First-principles data

Q: What does hybrid DFT (HSE06) give for Nb substituting for Sc (site 1 of 2) in Sc4InSnC2 (P-6m2) (1 in 16)?
A: The DOS near EF (about ±0.4 eV) is 0.290 states/eV per atom.

Task: estimate the rVV10 result for P(Se) (site 1 of 2) in Nb2MoSe2Te4 (P3m1) (substitution level 1/8) (remark: doubtful: the cells may differ in a second way, such as a distortion that only some of them made, so their differences needn't come from the stated change).
Answer: DOS near EF (about ±0.4 eV) 0.698 states/eV per atom

Task: estimate the DFT (PBEsol) result for intermetallic TiTaCu (P4/nmm).
Answer: DOS near EF (about ±0.2 eV) 0.921 states/eV per atom, arithmetic mean of the Voigt and Reuss shear moduli 66.27 GPa, isotropic Young's modulus in the Voigt–Reuss–Hill (VRH) scheme 174.9 GPa, elastic stiffness coefficient c11 215.3 GPa, elastic stiffness coefficient c12 135.2 GPa and elastic stiffness coefficient c13 127.8 GPa

Task: estimate the DFT (r2SCAN) result for a neutral Al-on-Cr antisite (next to 10 Al and 4 Cr) in CrAl (Pnma) (32-atom cell) (remark: doubtful: the moment doesn't fit the electron count, so bands are partly filled on this k-mesh).
Answer: total spin moment ms of the cell 2.47 Bohr magnetons and largest atomic spin magnetic moment 2.545 Bohr magnetons

Task: estimate the DFT (r2SCAN) result for Sc4In2O (scandium indium oxide) (I4/mmm).
Answer: DOS near EF (about ±0.2 eV) 0.470 states/eV per atom

Q: What does MACE-MPA-0 (machine-learned potential) give for the (110) face of intermetallic Mg8Pt2Ni (C2/m) (12.8-Å-thick slab)?
A: The surface energy γ is 0.90 J m-2.

Q: What does DFT (PBEsol) give for the (11-20) surface of MnHgSe2 (R-3m) (8.4 Å film)?
A: The E_vac − EF is 5.03 eV.

Task: estimate the TM result for substitutional Ga on the Tc site in monoclinic SrTcO$_{3}$ (C2/m) (substitution level 1/6) (remark: doubtful: it includes the strain energy of another functional's geometry).
Answer: energy of substitution 1.47 eV

Task: estimate the DFT (LDA) result for neutral H(i) in intermetallic Cu6ZnGa (P-6m2) (24-atom host supercell, chemical potentials taken from the elemental phases) (remark: doubtful: it includes the strain energy of another functional's geometry).
Answer: ΔEf 0.44 eV

Task: estimate the mBEEF result for the (10-11) face of Nb3N2 (niobium nitride) (R-3c) (8.7-Å-thick slab).
Answer: calculated Eg 0.00 eV

Q: What does DFT (LDA) give for neutral V(S) (next to 3 Zr) in HfZrSSe3 (P3m1) (48-site supercell) (remark: doubtful)?
A: The total spin moment ms of the cell is 0.430 Bohr magnetons and the largest atomic spin magnetic moment is 0.051 Bohr magnetons.

Q: What does MACE-MPA-0 (machine-learned potential) give for neutral Zr(Rh) in intermetallic Zr2MoRh (P4/mmm) (32-atom host supercell, chemical potentials taken from the elemental phases)?
A: The ΔEf is 2.58 eV.

Q: What does DFT (LDA) give for neutral V(N) (site 3 of 3) in In4N3P (P3m1) (32-atom host supercell, chemical potentials taken from the elemental phases) (remark: doubtful: it includes the strain energy of another functional's geometry)?
A: The ΔEf is 2.25 eV.

Experiment gives YTaO4 (P2/c) an optical gap of 5.1 eV (at an unstated temperature, from absorption and luminescence, on a powder).
Task: estimate the MN15-L result for Rh(Y) in M'-YTaO4 (P2/c) (substitution level 1/4).
Answer: calculated largest Eg near the Fermi energy 2.344 eV and calculated energy gap between occupied and unoccupied states 2.344 eV

Task: estimate the hybrid DFT (HSE06) result for Hf3SnO8 (hafnium tin oxide) (P2).
Answer: calculated Eg 5.50 eV

Task: estimate the DFT (r2SCAN) result for Bi(Ge) (4-fold site) in monoclinic CaGe2O5 (substitution level 1/8).
Answer: cell parameter a 6.653 angstrom, unit-cell edge length b 8.929 angstrom, cell length c 7.032 angstrom, mean dopant–neighbour distance over the 4 closest atoms 2.060 angstrom and per-atom volume change ΔV/V0 4.898 %